Calculated properties

r²SCAN+rVV10 predicts that Cu8Hg4AuSi3Te8Se8 (space group C2) has a bulk modulus of 60 GPa. In the lab, In2Te3 (F-43m) shows a band gap of 1.0 eV (298 K). DFT-HSE06 gives monoclinic indium(III) telluride (space group #9) a calculated electronic band gap of 1.30 eV. DFT-r2SCAN gives Gd2SiI2 (space group R-3m) a ΔHf of -1.30 eV atom⁻¹. DFT-r2SCAN gives the (112) surface plane of monoclinic LaSeS (space group #14) a surface energy γ of 0.59 J/m^2. DFT-HSE06 gives Cd4BeSe5 (space group I-4) a calculated Eg^dir of 1.97 eV and a calculated band gap including spin-orbit coupling of 1.83 eV. In the lab, Zn2SiO4 (R-3) shows a volume of 12.46 Å³/atom (diffraction). r²SCANh gives Zn2SiO4 (space group R-3) a mean atomic volume of 12.3 Å³ per atom. DFT-r2SCAN gives the (211) surface plane of tetragonal dihafnium nitride (space group #136) a surface energy γ of 2.43 J/m^2. DFT-r2SCAN gives a neutral vacancy on the nitrogen sublattice (V_N) in tetragonal Ta4N5 (space group #87) a change in net magnetic moment per vacancy of 0.00 μB. DFT-r2SCAN predicts that monoclinic Ag2HgGeTe2S2 (space group #5) has a bulk modulus of 43 GPa. DFT-r2SCAN gives the (011) surface plane of orthorhombic Lu3SbO7 (space group #63) an ionization potential (IP) of 6.20 eV. Experimentally, ZrSiO4 (I41/amd) has an electronic permittivity of 3.84 (zircon, at optical frequencies, approximate). HSE06 with independent particles predicts that ZrSiO4 (space group I41/amd) (wavelength: 589) has a HSE06 absorption coefficient at 589 nm of 0 per μm, a HSE06 high-frequency dielectric constant in the independent-particle approximation of 3.48 and an Abbe number νd calculated with HSE06 bands of 52.2. r²SCAN0 predicts that triclinic Hf7TaO16 (space group #1) (remark: the magnetic order is undecided) has a net spin moment of 0.00 μB/atom.